Calculations on alpha-RbN₃ with OFR2 yield a volume of 18 Å³/atom. With DFT (r2SCAN), we obtain for Mg₉InAl₂ (space group P4/mmm, #123) a volume of 21 Å³/atom. Calculations on full-Heusler FeCo₂Ga with DFT (r2SCAN) yield a volume of 11 Å³/atom. In experiments on FeCo2Ga (Fm-3m), the volume is 11.80 Å³/atom (diffraction). With PET-OMat-S (machine-learned potential), we obtain for Ta₄W₄TiRu (space group P1̄, #2) a volume of 17 Å³/atom. Calculations on InGa₃As₂SbP (space group Pm, #6) with DFT (PBEsol) yield a volume of 25 Å³/atom. Calculations on LaAu₂B₂C (space group I4/mmm, #139) with r²SCAN+rVV10 yield a volume of 14 Å³/atom. Calculations on BaMgOPo (space group P6₃mc, #186) (ε_biax = +3% in the (0001) plane) with hybrid DFT (HSE06) yield a volume of 30 Å³/atom. Calculations on SrLaBiS (space group R3m, #160) with hybrid DFT (HSE06) yield a volume of 32 Å³/atom. Calculations on Cu₃Pt (space group Pm3̄m, #221) with BEEF-vdW yield a volume of 13 Å³/atom. With optB88-vdW, we obtain for TaV₄W (space group F4̄3m, #216) a volume of 15 Å³/atom. Calculations on Cd₃HgSTe₃ (space group Pm, #6) (under 6 GPa) with hybrid DFT (HSE06) yield a volume of 29 Å³/atom. With DFT (r2SCAN), we obtain for BeLi₂SnS₄ (space group I4̄, #82) a volume of 20 Å³/atom. Calculations on CaCu4Sb2 (space group R-3m) with r²SCAN+SOC yield a volume of 18 Å³/atom. Calculations on SbGaTe3 (space group P21/m) with rVV10 yield a volume of 34 Å³/atom. With MACE-MPA-0 (machine-learned potential), we obtain for Zr3Sb2 (space group R-3m) a volume of 25 Å³/atom. Calculations on In₃P₂Sb (space group I4̄m2, #119) with DFT (PBEsol) yield a volume of 28 Å³/atom.